According to r2SCAN+rVV10, tetragonal BaAu₂O₄(112) with a cubic KBr(100) overlayer has a shortest interfacial contact distance of 2.47 angstrom.
At the r2SCAN+DMFT at 600 K, paramagnetic level, tetragonal As₂Ca₂MgMn₂O₂ (space group I4/mmm) (double counting: following, kelvin: 600) shows a largest long-lived local moment along one axis in paramagnetic DMFT of 4.46 Bohr magnetons and a max. local √⟨m_z²⟩ (DMFT) of 4.52 Bohr magnetons.
According to r2SCAN+rVV10 with HSE06 band edges, Fm-3m RbF(100) on P42/nmc HfO2(100), fit 2 has a ΔEv (RbF relative to HfO₂) of -2.81 eV and a ΔEc (RbF relative to HfO₂) of -1.38 eV.
At the r2SCAN+rVV10 level, the Ir(001)/LaScO₃(001) interface (remark: this method failed a lab check: a work of adhesion's change between two substrates) shows an interfacial work of separation of 2.23 J m-2, a work of adhesion Wad (at most 2γ_metal) of 2.23 J m-2 and an equilibrium contact angle of 112 degrees.
According to r2SCAN+rVV10, MoSi2-type OsAl₂(001) with a hexagonal WS₂(0001) overlayer has an interfacial work of separation of 0.875 J m-2, a shortest interfacial contact distance of 2.45 angstrom and an interfacial dipole shift of 1.22 eV.
According to r2SCAN+rVV10, Fm-3m SrF2(110) on Cmme Pb2OClF(001) has an interfacial work of separation of 0.388 J m-2, a shortest interfacial contact distance of 2.41 angstrom and an interfacial dipole shift of -0.718 eV.
According to r2SCAN with hybrid band edges, amorphous Y0.6Ge0.4O1.24N0.31 on 4H-SiC (remark: a learned potential made the glass; this method failed a lab check: barrier for electrons) has a ΔEc (Y₀.₆Ge₀.₄O₁.₂₄N₀.₃₁ relative to 4H-SiC) of 0.191 eV.
According to r2SCAN+rVV10, B3 AlSb(111)B with a bct In(101) overlayer (remark: this method failed a lab check: work of separation) has an interfacial work of separation of 0.980 J m-2.
At the r2SCAN+rVV10 level, cubic LaAlO₃(100) with a cubic LiBr(100) overlayer shows an interfacial work of separation of 0.949 J m-2, a shortest interfacial contact distance of 2.01 angstrom and an interfacial dipole shift of 0.612 eV.
According to r2SCAN+rVV10 with HSE06 band edges, a SnSe(100) (Pnma)/orthorhombic SnS(100) heterostructure has a ΔEv (SnSe relative to SnS) of 0.0727 eV and a ΔEc (SnSe relative to SnS) of -0.173 eV.
According to r2SCAN+rVV10, cubic CaO(100) with a B1 NdTe(100) overlayer has a shortest interfacial contact distance of 2.37 angstrom and an interfacial dipole shift of 1.77 eV.
According to r2SCAN+rVV10 with HSE06 band edges, trigonal Ti₂O(01-11)/orthorhombic AlGaN₂(010) [wurtzite (10-10)] (remark: this method failed a lab check: a barrier's change between two metals on one substrate) has a ΦBn of 1.62 eV and a ΦBp of 2.77 eV.
At the r2SCAN with HSE06 band edges level, GaP(100) covered by AuGa₂ (remark: this method failed a lab check: a barrier's change between two contacts on one III–V crystal; this method failed a lab check: a barrier's change between two nitrides or other such compounds on Si or Ge) shows a ΦBn of 1.44 eV and a ΦBp of 0.795 eV.
At the r2SCAN+rVV10 level, I4/mcm CuAl2(110) on P3121 GaAsO4(0001) (remark: this method failed a lab check: work of separation) shows an interfacial work of separation of 2.10 J m-2.
At the r2SCAN+rVV10 level, trigonal BaZnO₂(10-10) with a TiSi₂(001) (Cmcm) overlayer shows a shortest interfacial contact distance of 1.76 angstrom and an interfacial dipole shift of 0.593 eV.
According to r2SCAN meta-GGA, rutile GeO2 (space group P42/mnm) has a volume of 9.3 Å3/atom. In experiments on it, the volume is 9.26 Å³/atom (diffraction).